{"compound": "rhombohedral intermetallic RuCoNi2", "space_group": "R-3m", "system": "(11-20) surface plane, film 7.6 angstroms in thickness", "method": "PET-OMat-S (machine-learned potential)", "specific surface energy [J/m²]": 2.33}
{"compound": "cubic potassium sodium uranium chloride K2NaUCl6", "space_group": "Fm-3m", "method": "r2SCAN meta-GGA", "me* [m_0]": 0.47}
{"compound": "trigonal hafnium titanium selenide Hf3TiSe8", "space_group": "P-3m1", "system": "Ti_i^×, 36-site supercell, all Δμ = 0 relative to the elemental phases", "method": "BEEF-vdW", "remark": "doubtful: it includes the strain energy of another functional's geometry", "E_f [eV]": -0.45}
{"compound": "tetragonal intermetallic La5YAg4", "space_group": "P4/mmm", "method": "HSE06 hybrid DFT", "calculated energy band gap [eV]": 0.00}
{"compound": "UO2Br", "space_group": "Cmcm", "system": "sheet, 1 layer", "method": "LDA+U+SOC", "remark": "doubtful", "IP [eV]": 7.57}
{"compound": "tetragonal Hg2Zn3S4Se", "space_group": "I-4m2", "system": "(100) surface plane, film 7.9 angstroms in thickness", "method": "vdW-DF3-opt1", "remark": "doubtful: it includes the strain energy of another functional's geometry", "specific surface energy [J/m²]": 0.46}
{"compound": "hexagonal CaCdPH", "space_group": "P63mc", "system": "V_Cd^×, simulation box of 32 atoms", "method": "r2SCAN meta-GGA", "remark": "doubtful: the moment doesn't fit the electron count, so bands are partly filled on this k-mesh", "total spin moment ms of the cell [μB]": 1.451, "maximum local spin moment [μB]": 0.283}
{"compound": "tetragonal AgAl3As2Te2", "space_group": "P-4m2", "system": "S_Te, 1/8 substitution", "method": "vdW-DF2", "remark": "doubtful: it includes the strain energy of another functional's geometry", "substitution energy E_sub [eV]": -1.10}
{"compound": "monoclinic copper iridium chloride CuIrCl6", "space_group": "C2/m", "method": "r2SCAN+D3(BJ)", "electronic density of states near the Fermi level (within about 0.4 eV) [states/eV per atom]": 0.431, "spin polarisation of the electronic states near the Fermi level [%]": -56.93, "maximum local spin moment [μB]": 0.564}
{"compound": "monoclinic intermetallic Mg9LaSc2", "space_group": "C2/m", "method": "r2SCAN meta-GGA", "unit cell dimension a [angstrom]": 10.31, "b [angstrom]": 5.952, "unit cell dimension c [angstrom]": 10.27}
{"compound": "intermetallic Fe4Pt2Pd2Ni", "system": "thin film exposing the (100) face, with a thickness of about 11 Å, orientation given in the ordered crystal's own axes", "method": "GGA-PBEsol", "net magnetic moment μ [Bohr magnetons per atom]": 1.53}
{"compound": "Ga2Al2PAs3", "space_group": "Cm", "method": "DFT-LDA", "calculated maximum bandgap in the neighbourhood of the Fermi energy [eV]": 1.267, "calculated E_gap (HOMO-LUMO) [eV]": 1.267}
{"compound": "rhombohedral intermetallic La6RuIr2Rh", "space_group": "R3", "system": "Hf_La (site 2 of 2), 1/18 substitution", "method": "MACE-MPA-0 (machine-learned potential)", "substitution energy E_sub [eV]": 0.46}
{"compound": "tetragonal lead oxide PbO", "space_group": "I4/m", "system": "Bi_Pb, 1/12 substitution", "method": "HSE06 hybrid DFT", "calculated maximum bandgap in the neighbourhood of the Fermi energy [eV]": 1.846, "calculated E_gap (HOMO-LUMO) [eV]": 0.000, "measured": "undoped PbO (P4/nmm): band gap = 1.94 eV (300 K, optical absorption)"}
{"compound": "NaCdAs", "space_group": "Pnma", "method": "GGA-PBEsol", "volume per atom [A^3/atom]": 22.3, "measured": "volume = 22.71 Å³/atom (diffraction)"}
{"compound": "indium gallium selenide In7GaSe8", "system": "V_In^× (site 3 of 3) in a sheet, simulation box of 32 atoms", "method": "r2SCAN meta-GGA", "remark": "doubtful", "total spin moment ms of the cell [μB]": 0.333, "maximum local spin moment [μB]": 0.049}